First-principles data

1. BePt2Si (Fm-3m): GGA-PBEsol average DOS within approximately ±0.2 eV of the Fermi level 0.446 states/eV per atom, mean magnitude of the group velocity on the Fermi surface 7.371 10⁵ m/s
2. FeB-type TiSi (Pnma), +1.6% biaxial strain in the (010) plane: PET-MAD-S 1.6 (machine-learned potential) E_strain 6.033 meV/atom, average in-plane normal stress (+ tensile, − compressive) 4.115 GPa
3. CuFe (R-3m): GGA-PBEsol heat of formation 0.16 eV/atom [experiment: CuFe (alloy, Fm-3m): formation enthalpy = 25.99 kJ/mol, or 0.1347 eV/atom (DSC heat of decomposition into Fe and Cu)]
4. ordered Sn0.5Ge0.25Si0.25O2 (P2/m): GGA-PBEsol lattice parameter along the a axis 4.545 Å, b lattice parameter 3.009 Å, c-axis length 9.105 Å, mass density 6.218 g cm⁻³, mean nearest-neighbor separation 1.883 Å, β angle of the conventional unit cell 91.26 deg
5. TiSbSe2Te2 (Pm): MACE-MPA-0 (machine-learned potential) bulk modulus K 14 GPa
6. Al2Zr5C3 (R-3m), (0001) plane strained biaxially by -0.5%: r²SCAN average DOS within approximately ±0.2 eV of the Fermi level 0.249 states/eV per atom
7. Zn6SSe3Te2 (P3m1), under 3 GPa pressure: optB88-vdW V/N 23.5 Å³ per atom
8. Mg2ZnO3 (P-3m1), +2% uniaxial strain along [0001], other dimensions held: LDA (remark: without LO-TO splitting) highest-frequency Γ mode without LO–TO splitting 623 cm⁻¹
9. orthorhombic InLaO3, (001) plane strained biaxially by -1%: PET-MAD-S 1.6 (machine-learned potential) E_strain 1.940 meV/atom, average in-plane normal stress (+ tensile, − compressive) -2.233 GPa
10. FeLi3N2 (Ibam), under 4 GPa pressure: GGA-PBEsol lattice parameter along the a axis 4.691 Å, b lattice parameter 9.276 Å, c-axis length 4.575 Å, mass density 3.493 g cm⁻³, mean nearest-neighbor separation 1.958 Å, shortest center-to-vertex distance in the N coordination polyhedron 1.877 Å [experiment: FeLi3N2 (Ibam): a = 4.872, b = 9.677, c = 4.792 Å (powder, X-ray diffraction, on the paper's own axes)]
11. Ge4Si (C2/m), +1.6% biaxial strain in the (100) plane: GGA-PBE E_strain 5.597 meV/atom, average in-plane normal stress (+ tensile, − compressive) 2.272 GPa
12. tetradymite-type Sb2SeTe2, (0001) plane strained biaxially by +1.6%: PBE+D3(BJ)+SOC (remark: doubtful: the gap is so narrow that the bands may be crossed or inverted) theoretical bandgap energy 0.10 eV [experiment: unstrained Sb2SeTe2 (R-3m): band gap = 0.34 eV (296 K, optical transmission)]